Calculated properties

B1 LiCl, under 12 GPa pressure
functional: r2SCAN
volume: 13 Å³ per atom
expt.: LiCl (Fm-3m) at ambient pressure: volume = 17.00 Å³/atom (diffraction)